Calculated properties

La$_{3}$In$_{2}$ (space group Immm), biaxially strained by -3.6% in the (010) plane, cell otherwise fixed by DFT (r2SCAN) → calculated bandgap energy 0.00 eV
InGa3PSb2As (space group Pmm2), -2% uniaxial strain along [001] by DFT (LDA) → mean atomic volume 25.3 Å^3/atom
RhCu$_{5}$ (space group P2/m) by PBEsol+DMFT → largest long-lived d-shell local moment in the paramagnetic state 0.086 Bohr magnetons, largest instantaneous d-shell magnetic moment 1.100 Bohr magnetons, quasiparticle mass enhancement factor m*/m$_{b}$ 1.086
CsLiSnBr$_{4}$Cl$_{2}$ (space group C2), (001) in-plane biaxial strain of -2% by DFT (r2SCAN) → minimum optical phonon frequency ω$_{min}$ at the Γ point (imaginary modes negative) 28.39 cm-1
YAuIn$_{5}$ (space group P4/mmm) by DFT-PBEsol → minimum optical phonon frequency ω$_{min}$ at the Γ point (imaginary modes negative) 52.79 cm-1, phonon-induced electrical resistivity parallel to the basal plane at 300 K 18.65 micro-ohm cm, ρ$_{ph}$(300 K) along c 27.60 micro-ohm cm, electron-phonon mass enhancement parameter λ 0.555, conduction-electron mean free path at 300 K 7.121 nm
Zn$_{2}$Si$_{2}$SbAs$_{3}$ (space group C2) by DFT-PBEsol → aggregate compressional wave velocity V$_{P}$ 5.023 km s⁻¹, shear sound speed (polycrystalline) 2.877 km s⁻¹, elastic Debye temperature θ$_{D}$ 336.3 K
Hf3TaC4 (space group Cmmm) by DFT-PBEsol → bulk resistivity at room temperature 12.8 micro-ohm cm
HfSi (hafnium monosilicide) (space group Fm$\bar{3}$m) by TM → mean atomic volume 18.6 Å^3/atom; vs observed: HfSi (Pnma): volume = 16.97 Å³/atom (diffraction)
Sc$_{2}$Si (space group P4/nmm) by hybrid DFT (HSE06) → calculated bandgap energy 0.00 eV
Cd4HgSTe4 (space group R3m) by PET-MAD-S 1.6+D3(BJ) (machine-learned potential) (remark: without LO-TO splitting) → highest optical phonon frequency at Γ 266 cm-1
inverse Heusler Fe$_{2}$CoSi, (001) in-plane biaxial strain of +1.5% by hybrid DFT (HSE06) (remark: doubtful: the run may have ended in a false, metastable or unconverged electronic or spin state; without LO-TO splitting) → highest optical phonon frequency at Γ 338 cm-1
ordered KSe$_{0.5}$S$_{0.5}$ (space group P6$_{3}$mc), biaxially strained by +4.5% in the (0001) plane, cell otherwise fixed by DFT (r2SCAN) → static dielectric constant 7.9
BaMgZrSe4 (space group P4/nbm), +1.6% biaxial strain in the (001) plane by hybrid DFT (HSE06) (remark: without LO-TO splitting) → highest optical phonon frequency at Γ 338 cm-1
chalcopyrite MgSiN2 (space group I-42d), +3% biaxial strain in the (001) plane by DFT-PBEsol → mean atomic volume 10.7 Å^3/atom
In$_{4}$Si$_{3}$GeO$_{14}$ (space group P1) by hybrid DFT (HSE06) → calculated bandgap energy 4.41 eV
Mg$_{2}$Hg$_{2}$ZnS$_{5}$ (space group Cm) by PBE0+SOC → calculated bandgap energy 2.80 eV
PbSc$_{2}$GeO$_{6}$ (space group R3), lattice parameters set to PbSc$_{2}$SnO$_{6}$ values by r2SCAN+rVV10 → calculated bandgap energy 2.66 eV
Nb$_{5}$Zn (space group Cmmm) by MACE-MPA-0 (machine-learned potential) → minimum optical phonon frequency ω$_{min}$ at the Γ point (imaginary modes negative) 80.64 cm-1
Y$_{3}$PdAg$_{2}$ (space group P4/mmm), under 1.5 GPa by rev-vdW-DF2 → mean atomic volume 22.2 Å^3/atom
ordered Hf$_{0.125}$Ti$_{0.125}$Zr$_{0.75}$ (space group Cmmm), lattice parameters set to HfTiNb$_{6}$ values by hybrid DFT (HSE06) → electronic density of states near the Fermi level (within about 0.2 eV) 0.877 states/eV per atom
ordered BeSe$_{0.25}$Te$_{0.75}$ (space group P$\bar{4}$m2), under 2 GPa by DFT (r2SCAN) → mean atomic volume 20.7 Å^3/atom
TiNbAl (space group Imm2) by MACE-MPA-0 (machine-learned potential) → mean atomic volume 17.0 Å^3/atom
HfPt$_{2}$Ga (space group P6$_{3}$/mmc), (11$\bar{2}$0) in-plane biaxial strain of -0.75% by SCAN+rVV10 → mean atomic volume 16.2 Å^3/atom
AuBr$_{3}$ (gold(III) bromide) (space group R$\bar{3}$m) by DFT-PBEsol → mean atomic volume 29.4 Å^3/atom; vs observed: AuBr3 (P21/c): volume = 30.66 Å³/atom (diffraction)
SrCaNBr (space group P6$_{3}$mc) by DFT-PBEsol → conduction-band effective mass 0.70 m_0
Mg4MnSe2Te3 (space group Imm2) by MACE-MPA-0 (machine-learned potential) (remark: not the ground state) → mean atomic volume 31.0 Å^3/atom
CuHg2AlS4 (space group I-42m) by MACE-MPA-0 (machine-learned potential) → heat of formation -0.46 eV per atom
GeSi7 (space group P-4m2), -4.5% uniaxial strain along [001] by WC → calculated bandgap energy 0.00 eV
4H-germanium, -2.4% [11$\bar{2}$0] uniaxial strain by hybrid DFT (HSE06) → calculated bandgap energy 0.51 eV
Pt$_{2}$CdGa (space group P4/mmm) by DFT-PBEsol → mean atomic volume 15.6 Å^3/atom
NbMo$_{4}$Pt$_{2}$Ru (space group P$\bar{4}$m2) by DFT-PBEsol (remark: without LO-TO splitting) → highest optical phonon frequency at Γ 256 cm-1
AgZn$_{2}$AlS$_{2}$O$_{2}$ (space group Fmm2) by hybrid DFT (HSE06) → calculated bandgap energy 1.26 eV